Computed values

PBE+D3(BJ) run on α-calcium, (110) slab, 7.8 Å thick film finished: D(E) averaged from about 0.2 eV below to about 0.2 eV above E_F = 1.385 states/eV per atom
HSE06@PBE run on Si3Sn [R3m], (11-20) slab, slab thickness 6.1 Å, H-passivated finished: VBM depth below vacuum = 5.19 eV
r²SCAN+D3(BJ) run on AlGa4P5 [Imm2], (100) slab, 7.8 Å thick film finished: EA = 4.12 eV
GGA-PBEsol run on C2NTaZr2 [I4/mmm], Zr-site W, 1 out of 10 finished: D(E) averaged from about 0.4 eV below to about 0.4 eV above E_F = 0.295 states/eV per atom
r²SCAN run on Hf2Ti2NbN5 [Imm2], neutral Hf vacancy (site 1 of 2), 50-atom cell finished: D(E) averaged from about 0.4 eV below to about 0.4 eV above E_F = 0.373 states/eV per atom
GGA-PBEsol run on CoNi2PtSi4 [Pm] finished: volume = 12.5 Å³/atom
optB88-vdW run on GeSn [F-43m] finished: D(E) averaged from about 0.4 eV below to about 0.4 eV above E_F = 0.045 states/eV per atom
GGA-PBEsol run on C2SiZr [R3m], (11-20) slab, 6.6 Å thick film finished: average nearest-neighbor distance = 1.924 Å, distance between the top and bottom atomic planes of the slab = 5.308 Å, shortest interatomic distance = 1.822 Å
optB86b-vdW run on LaCuAl3, (100) film, about 8 Å thick finished: work function = 4.07 eV
MACE-MPA-0 (machine-learned potential) run on Si6VW2 [C2/m] finished: incompressibility = 258 GPa
LDA run on pyrite-type palladium diselenide, (001) slab, 6.3 Å thick film finished: work function = 5.27 eV [expt.: PdSe2 (puckered pentagonal layered, Pbca): work function = 4.88 eV (film, 20 layers, Kelvin probe force microscopy)]
PBE+D3(BJ) run on NbS4W [P-6m2], Nb-site Fe, 1 out of 4 (remark: doubtful) finished: substitutional energy = 1.46 eV
rVV10 run on W3MoSe8 [Imm2], neutral Se vacancy (site 2 of 4), 24-atom cell finished: avg. 1NN radial relaxation around the defect (+ outward, − inward) = -0.089 Å, largest host-atom relaxation distance = 0.107 Å
GGA-PBEsol run on ZrNi4Sn [F-43m], Ga substituting for Sn, 1 in 4 finished: substitutional energy = -0.19 eV
r²SCAN run on TiSi [Cmmm], (010) surface, 10.5 Å film finished: work function = 3.62 eV
GGA-PBE run on Cu3Sn [Pmmn], (100) slab, 6.5 Å thick film finished: work function = 4.56 eV